Calculated properties

Within PBEsol, Nb₂TiVO₈ (Cm) (+1.5% uniaxial strain along [010], other dimensions held) is found to have a largest spin moment on one atom of 1.641 μB, an energy relative to the unstrained cell of 2.708 meV/atom and a uniaxial stress, positive in tension of 4.527 GPa.

vacancy-ordered double perovskite cesium hexachloroplumbate(IV) (+2.25% uniaxial strain along [111]) was studied in PBE (remark: doubtful), where its hole mass (harmonic mean over directions) equals 2.167 m_e.

A free-standing 2D crystal of ordered Mo₀.₂₅W₀.₇₅Se₂ was studied in r2SCAN, where its lattice constant a equals 6.636 Å, its mean distance to the nearest neighbour equals 2.534 Å, its height between the outermost atoms equals 3.322 Å, its shortest distance from Se to its first shell of neighbours equals 2.533 Å and its longest distance from Se to its first shell of neighbours equals 2.538 Å.

PtCoGeSi (Pm) was studied in PBEsol, where its density of states within about 0.2 eV of the Fermi level equals 0.256 states/eV per atom.

Ti2MoN3 (P-3m1) (at 20 GPa) was studied in PBE, where its volume equals 9.2 Å³/atom.

LiTi₂N₃ (Cmcm) was studied in HSEsol, where its theoretical smallest direct gap equals 0.550 eV.

Within PBEsol, In₆P₃As₂Sb (P4̄m2) (at 6 GPa) is found to have a theoretical smallest direct gap of 0.252 eV.

InGa₃Al₂As₆ (P3m1) was studied in WC, where its formation energy equals -0.34 eV/atom.

Within PBEsol, SrFe2P4O14 (P-1) (remark: not the ground state) is found to have a longest distance from Fe to its first shell of neighbours of 2.118 Å.

InAlO₃ (C2/m) was studied in HSE06@PBE, where its theoretical smallest direct gap equals 3.575 eV.

Fe2PtMn9 (P4/mmm) was studied in LDA, where its formation energy equals -0.05 eV/atom.

germanium carbide (R3̄m) was studied in PBE (remark: without LO-TO splitting), where its highest zone-center phonon equals 921 cm-1.

Within MACE-MPA-0 (machine-learned potential), NaO (P-62m) (-2.4% biaxial strain in the (11-20) plane) is found to have an energy relative to the unstrained cell of 5.427 meV/atom and a mean in-plane stress, positive in tension of -2.847 GPa.

Within PBE+D3(BJ), Br2Cl3F3 (Cm) (-3.6% uniaxial strain along [010], other dimensions held) is found to have a theoretical smallest direct gap of 1.496 eV.

Ag₃Cu₃Sn₂ (Pmm2) (+2% biaxial strain in the (001) plane) was studied in PET-OMAD-S (machine-learned potential), where its energy relative to the unstrained cell equals 3.426 meV/atom and its mean in-plane stress, positive in tension equals 1.972 GPa.

Within PBE, fcc Fe (Fm-3m) (remark: not the ground state) is found to have a density of 8.696 g/cm³, a mean distance to the nearest neighbour of 2.471 Å, a lattice constant a of 3.494 Å and a mean distance from the Fe site to its 12 nearest neighbours of 2.471 Å. Experiment gives Fe (Fm-3m) a density of 7.65 g/cm³ (γ, fcc, high-temperature phase) and a = 3.63 Å (γ, fcc, phase stable above 906 C).

TiNbSiGe (Pmm2) (+2% biaxial strain in the (001) plane, other dimensions held) was studied in RPBE, where its density of states within about 0.2 eV of the Fermi level equals 0.572 states/eV per atom.

L12 FeCu₃ (Pm3̄m) was studied in LDA (remark: not the ground state), where its density of states within about 0.2 eV of the Fermi level equals 1.522 states/eV per atom, its mean Fermi velocity equals 1.553 10⁵ m/s, its spin polarisation near the Fermi level equals -85.94 % and its largest spin moment on one atom equals 2.405 μB.

Within PBE+U, GdNiSi₃ (P2/m) is found to have a formation energy of -0.67 eV/atom.

ordered In₀.₂₅Ga₀.₇₅Se (P3m1) was studied in PBE+D3(BJ), where its formation energy equals -0.53 eV/atom.

Sn₂Bi₂Te₅ (Cm) (on the lattice of Ge2Bi2Te5) was studied in HSE03, where its theoretical band gap equals 0.00 eV.

Within PBEsol, ZrTiO4 (Cm) is found to have a theoretical smallest direct gap of 2.943 eV. When ZrTiO4 (alloy, Pbcn) is measured, the band gap is 3.65 eV (diffuse reflectance at room temperature).

ordered In₀.₅Ga₀.₅N (P3m1) (-1.5% uniaxial strain along [1-100]) was studied in PBEsol, where its volume equals 13.3 Å³/atom.

Within PBE+D4, Bi₈Te₉ (R3̄m) (+2.25% biaxial strain in the (0001) plane) is found to have an energy relative to the unstrained cell of 7.086 meV/atom and a mean in-plane stress, positive in tension of 1.436 GPa.

α-cristobalite SiO2 (P41212) was studied in PBEsol, where its theoretical smallest direct gap equals 5.552 eV. When SiO2 (P42/mnm) is measured, the optical gap is 8.75 eV (single crystal, 290 K, optical absorption threshold).

GaLuO₃ (R3c) was studied in LDA (VWN) (remark: doubtful), where its hole mass (harmonic mean over directions) equals 4.512 m_e.

Within r2SCAN+D4, ordered InSe₀.₇₅S₀.₂₅ (P3m1) is found to have an electron effective mass of 0.12 m_e.

ordered Sn₀.₇₅Ge₀.₂₅O₂ (R3̄) was studied in PBEsol, where its volume equals 10.5 Å³/atom.

β-Mn2V2O7 (C2/m) (+1.5% uniaxial strain along [100]) was studied in r2SCAN, where its magnetic moment equals 0.91 μB/atom.

Within PBEsol, TiHf3C3N (R3m) (+0.5% biaxial strain in the (0001) plane) is found to have a density of states within about 0.2 eV of the Fermi level of 0.193 states/eV per atom, an energy relative to the unstrained cell of 0.974 meV/atom and a mean in-plane stress, positive in tension of 2.836 GPa.

BFN (P4/mmm) (started as Amm2) was studied in SCAN, where its magnetic moment equals 0.47 μB/atom.

Within PBE, AuCrTe₂ (P3̄m1) is found to have a volume of 23.9 Å³/atom.